First-principles data

Formula & Space group & Case & measured & Method & Remark & Result \\
\hline
Ru₃Pt(100) surface & Imm2, No. 44 & 4.1 Å thick film & - & PBEsol & - & mean distance to the nearest neighbour 2.469 Å; distance between the film's outermost nuclei 2.829 Å; shortest distance between two atoms 2.359 Å \\
PbZnSe₂ & R3m, No. 160 & sheet, 4-layer & - & HSE03 & doubtful & ionization energy 5.87 eV \\
WC-type niobium nitride & - & - & - & optB88-vdW & - & density of states within about 0.2 eV of the Fermi level 0.116 states/eV per atom \\
AuCdSn₂(101̄0) surface & P3̄m1, No. 164 & 3.9 Å thick film & - & PBEsol & - & work function 4.38 eV \\
wurtzite mercury sulfide(112̄0) surface & P6₃mc, No. 186 & 8.3 Å thick film & - & PBEsol & - & surface energy 0.20 J/m2 \\
ordered HfSi₀.₅Ge₀.₅O₄ & P1̄, No. 2 & - & - & PBEsol & - & computed band gap 2.86 eV \\
antifluorite potassium selenide & Fm3̄m, No. 225 & - & volume = 37.69 Å³/atom (diffraction) & LDA & - & volume 34.2 Å³/atom \\
wurtzite cadmium sulfide & P6₃mc, No. 186 & magnesium substituting for cadmium, 1 of 18 replaced & - & r2SCAN & - & lattice constant a 4.156 Å; lattice constant c 6.751 Å; mean distance from the doped site to its 4 nearest neighbours 2.462 Å; change in volume per atom -0.625 % \\
TaNb2C3 & Immm & (010) surface, 6.7 Å film & - & r2SCAN & doubtful: it includes the strain energy of another functional's geometry & surface energy 1.55 J/m2 \\
Ni₂CuAl & Pmm2, No. 25 & - & - & PBEsol & - & density of states within about 0.4 eV of the Fermi level 0.624 states/eV per atom \\
ordered Mg₀.₇₅Zn₀.₂₅O & Pmmm, No. 47 & - & - & PBE & doubtful: it includes the strain energy of another functional's geometry & formation energy -2.33 eV/atom \\
OsFe3C4 & R3 & - & - & r2SCAN & - & computed band gap 0.22 eV \\
SnTiS₄ & P3̄m1, No. 164 & indium substituting for titanium, 1 of 4 replaced & - & MACE-MPA-0 (machine-learned potential) & doubtful: it includes the strain energy of another functional's geometry & substitution energy 2.96 eV \\
hexagonal WO3 & P6/mmm & - & a = 7.298, c = 3.899 Å (diffraction); WO3 (P21/c): density = 7.16 g/cm³ & r2SCAN & - & lattice constant a 7.381 Å; lattice constant c 3.797 Å; density 6.446 g/cm³; mean distance to the nearest neighbour 1.900 Å; mean distance from W to its 6 nearest neighbours 1.900 Å \\
ZrGe₂Si₃N₈ & Pm, No. 6 & neutral nitrogen-site vacancy (site 8 of 8), 42-atom supercell, referenced to the pure elements & - & PBEsol & - & formation energy 2.88 eV \\
CsCNS & Pnma & Al substituting for C, 1 in 8 & - & r2SCAN & - & mean distance from the doped site to its nearest neighbour 1.791 Å; change in volume per atom 2.630 % \\
Ag2AlGaSe2Te2 & C2 & - & - & PBEsol & - & energy of mixing from AgAlSeTe and AgGaSeTe in the I212121 structure 0.909 meV/atom \\
LiSbO₂ & P4mm, No. 99 & sheet, 1L & - & rev-vdW-DF2 & - & hole mass (harmonic mean over directions) 0.727 m_e \\
SnSi₂(112̄0) surface & P3m1, No. 156 & 8.3 Å thick hydrogen-passivated film & - & HSE06 & - & electron affinity 3.24 eV \\
AuBr (gold(I) bromide) & P4₂/ncm, No. 138 & sheet, 4-layer & - & r2SCAN+D3(BJ) & - & cleavage energy 0.29 J/m2 \\
ordered Sc₀.₅Al₀.₅N & P3m1, No. 156 & - & - & PBEsol & - & lattice constant a 3.327 Å; lattice constant c 5.118 Å \\
NaBi & P4/mmm & (101) surface, 8.5 Å film & - & PBE & - & work function 3.57 eV \\
TiN (titanium nitride) & - & neutral interstitial oxygen atom, 32-atom supercell, N-rich conditions & - & PBE & - & formation energy 2.38 eV \\
SnSi11 & Cm & - & - & r2SCAN+rVV10 & doubtful: it includes the strain energy of another functional's geometry & formation energy 0.06 eV/atom \\
Sb₂Ge₃O₉ & P6₃/m, No. 176 & sheet, 2-layer & - & rev-vdW-DF2 & - & electron affinity 2.56 eV \\
cotunnite-type barium chloride & - & tellurium substituting for chlorine (12-fold site), with 12.5% tellurium & - & PBEsol & - & lattice constant a 7.908 Å; lattice constant b 4.722 Å; lattice constant c 9.899 Å; mean distance from the doped site to its 12 nearest neighbours 3.670 Å; change in volume per atom 8.216 % \\
alpha-bismuth oxide(100) surface & P2₁/c, No. 14 & 10.8 Å thick film & bulk Bi2O3 (β, tetragonal, P-421c): band gap = 2.58 eV & LDA & - & computed smallest direct gap 2.566 eV \\
CuAuAgSn & F4̄3m, No. 216 & - & - & WC & - & density of states within about 0.4 eV of the Fermi level 0.248 states/eV per atom \\
C54 titanium digermanide(100) surface & - & 6.3 Å thick film & - & PBE & - & mean distance to the nearest neighbour 2.568 Å; distance between the film's outermost nuclei 5.166 Å; shortest distance between two atoms 2.532 Å \\
WS₂ (tungsten disulfide) & - & neutral sulfur antisite on the tungsten site in a sheet, supercell size: 36 atoms & - & HSE06 & - & electron affinity 4.70 eV \\
L10 MnGa(101) surface & P4/mmm, No. 123 & 6.5 Å thick film & - & PBE & - & work function 4.54 eV \\
AgP2BiSe6 & R-3 & sheet, 1 layer & bulk AgP2BiSe6 (R-3): smallest direct gap = 1.67 eV (20 K, micro-thermoreflectance) & PBE0@PBE & doubtful: the k-mesh, or the interpolation on it, may be too coarse & computed smallest direct gap 3.289 eV \\